MACE-MPA-0 (machine-learned potential) gives AsCo3Mn3P2 [P-62m] a volume of 12 Å³/atom. SevenNet-0 (machine-learned potential) gives ordered Mg0.25Zn0.75SiO3 [C2] a volume of 14 Å³/atom. PET-OMat-S (machine-learned potential) gives Ge2PdPt [Pmc21] a volume of 17 Å³/atom. DFT-PBEsol gives ordered KO3Br0.5Cl0.5 [R3m] a volume of 17 Å³/atom. DFT-PBE gives ordered Mg0.875Zn0.125S [P3m1] a volume of 23 Å³/atom. rev-vdW-DF2 gives CrO6Re [P21/m] a volume of 12 Å³/atom. PET-OMAD-S (machine-learned potential) gives ordered Sr0.5Ca0.5S0.5Te0.5 [R3m] a volume of 29 Å³/atom. DFT-r2SCAN predicts that rock-salt indium mononitride [Fm-3m] has a volume of 13 Å³/atom. When InN (P63mc) is measured, the volume is 15.39 Å³/atom (diffraction). DFT-PBE gives B2NP [P3m1] a volume of 9 Å³/atom. DFT-PBEsol gives ordered Rb0.5K0.5Ba3 [P-6m2] a volume of 63 Å³/atom. MACE-MPA-0 (machine-learned potential) gives Cu3FeY6 [P-6] a volume of 24 Å³/atom. GFN1-xTB (tight binding) gives C3Si12Sn [P3m1] a volume of 18 Å³/atom. SevenNet-l3i5 (machine-learned potential) gives Zr2SiGe [P21/m] a volume of 18 Å³/atom. PET-OMAD-S (machine-learned potential) gives BaGePt [P213] a volume of 25 Å³/atom. When it is measured, the volume is 25.59 Å³/atom (diffraction). DFT-PBEsol gives ordered CsBr0.5Cl0.5 [Fm-3m] a volume of 36 Å³/atom. DFT-PBE predicts that LuOs4Sc [P63mc] has a volume of 17 Å³/atom.